Calculations on TlAlP2 (space group R3m) with DFT-PBEsol yield an average volume per atom of 23.5 Å³/atom.
With DFT-PBE, we obtain for NiAs (space group Cmc2<sub>1</sub>) an average volume per atom of 14.5 Å³/atom. Experiment gives NiAs (Cmc21) a volume of 14.27 Å³/atom (diffraction).